Ba4Ga6Al8SiGe in I-42m
functional: HSE06 hybrid DFT
volume: 22.6 Å³/atom

LaScNi₄ in F-43m, neutral La vacancy (VLa), 24 atoms/cell
functional: r2SCAN meta-GGA
density of states within about 0.4 eV of the Fermi level: 0.791 states/eV per atom

MgCu₂(10-10) slab in P6₃/mmc, thickness t = 12.8 Å
functional: HSE06 hybrid DFT
theoretical band gap: 0.00 eV
measured: bulk MgCu2 (Fd-3m): band gap 0 eV (metallic, no gap)

Hf₃TaSe₈ in P2/m, sheet, 2L
functional: HSE06+D3(BJ)
density of states within about 0.2 eV of the Fermi level: 0.241 states/eV per atom

Nb₃N₂(10-11) slab in R-3c, thickness t = 8.7 Å
functional: HISS
theoretical band gap: 0.00 eV

YAlSi₂(10-11) slab in P-3m1, thickness t = 13.5 Å
functional: vdW-DF2
remark: doubtful
density of states within about 0.2 eV of the Fermi level: 0.439 states/eV per atom

TiPtAl in P6₃/mmc, neutral Pt vacancy (VPt), 36 atoms/cell
functional: revTPSS
density of states within about 0.4 eV of the Fermi level: 0.755 states/eV per atom

Nb₂TiVS₅O₃ in Cm
functional: SevenNet-l3i5 (machine-learned potential)
bulk modulus: 38 GPa

Pd5Au7, (100) film, about 13 Å thick ({10-12} on the underlying hexagonal axes), with Ag for the outermost Au
functional: HISS
theoretical band gap: 0.00 eV

Cs2GeBr6 in Fm-3m, (111) surface, 12.3 Å film
functional: HSE06 hybrid DFT
surface energy: 0.06 J/m2

In₂Al in C2/c, substitutional Cd on the Al site (CdAl), site fraction 1/8
functional: r2SCAN meta-GGA
lattice constant a: 9.058 Å
lattice constant b: 7.078 Å
lattice constant c: 5.659 Å
mean distance from the doped site to its 10 nearest neighbours: 3.035 Å
change in volume per atom: 1.096 %

Mg₅AgZn₂ in Fmmm
functional: BEEF-vdW
density of states within about 0.4 eV of the Fermi level: 0.342 states/eV per atom

Sc₃RuCo₂Sn₃ in P-62m, substitutional Bi on the Sn site (BiSn), site fraction 1/9
functional: HSE06 hybrid DFT
remark: doubtful: it includes the strain energy of another functional's geometry
substitution energy: -1.18 eV

Ba2NiGe in R3m
functional: r2SCAN meta-GGA
volume: 36.4 Å³/atom

HfCoNi4 in F-43m, neutral Co-on-Hf antisite, 24-atom cell
functional: DFT (PBEsol)
mean outward shift of the defect site's first shell of neighbours: -0.059 Å
largest shift of a host atom: 0.162 Å

BaIrNiCu in R3m
functional: HSE06 hybrid DFT
density of states within about 0.2 eV of the Fermi level: 0.277 states/eV per atom
mean Fermi velocity: 5.598 10⁵ m/s

Zr₂S(11-20) slab in P-3m1, thickness t = 3.5 Å
functional: r2SCAN meta-GGA
work function: 3.67 eV

HgSb2 in P-3m1
functional: HSE06 hybrid DFT
density of states within about 0.4 eV of the Fermi level: 0.291 states/eV per atom

SrYAl4 in F-43m, neutral Sr interstitial, 24-atom cell
functional: r2SCAN meta-GGA
density of states within about 0.4 eV of the Fermi level: 0.412 states/eV per atom

MnBi₂GeS₆ in R3, neutral Mn-on-Bi antisite (MnBi) (site 2 of 2), 30 atoms/cell
functional: r²SCAN+rVV10
remark: not the ground state; doubtful: the moment doesn't fit the electron count, so bands are partly filled on this k-mesh
net spin moment of the cell: 15.13 μB
largest spin moment on one atom: 4.324 μB

SrPd3Au2 in P6/mmm, neutral Sr interstitial, 36-atom cell
functional: r²SCAN+SOC
density of states within about 0.4 eV of the Fermi level: 0.456 states/eV per atom

Os₂SiGe in P2₁
functional: G0W0+BSE
median energy of the optical transitions: 3.216 eV

RhGa₄(001) slab in P-42₁c, thickness t = 6.5 Å
functional: r2SCAN meta-GGA
work function: 4.55 eV

Sc6In2N in Fm-3m, (111) surface, 20.6 Å film
functional: PET-MAD-S 1.6 (machine-learned potential)
surface energy: 1.31 J/m2

Y4As3Te in P63/mmc, neutral As vacancy (site 2 of 2), 48-atom cell
functional: r²SCAN+SOC
density of states within about 0.4 eV of the Fermi level: 0.297 states/eV per atom

Zr₂GaSb₃ in P-4m2, neutral Sb vacancy (VSb) (9-fold site), 24 atoms/cell
functional: optB88-vdW
density of states within about 0.4 eV of the Fermi level: 0.493 states/eV per atom

Ca2CuO2Cl2 in I4/mmm
functional: MACE-MPA-0 (machine-learned potential)
volume: 16.9 Å³/atom
measured: volume 15.99 Å³/atom (diffraction)

Ta2CN in Cmc21, B substituting for N, 1 in 8
functional: SevenNet-l3i5 (machine-learned potential)
substitution energy: 2.44 eV

Ir₂NiGe₄, (001) film, thickness: approx. 11 Å, indexing: ordered cell
functional: MS1
density of states within about 0.2 eV of the Fermi level: 0.495 states/eV per atom

Ba2Mg3Al in R-3m, neutral Mg vacancy, 24-atom cell
functional: r2SCAN meta-GGA
mean outward shift of the defect site's first shell of neighbours: 0.145 Å
largest shift of a host atom: 0.268 Å

BaPtGa₃ in I4mm
functional: DFT (PBEsol)
elastic constant C33: 118.7 GPa
elastic constant C44: 37.88 GPa
Poisson's ratio (Hill average): 0.310
longitudinal speed of sound in a polycrystal: 3.685 km/s
transverse speed of sound in a polycrystal: 1.932 km/s
elastic Debye temperature: 232.3 K

V₂IrRh₅ in Amm2
functional: HSE06 hybrid DFT
bulk modulus: 308 GPa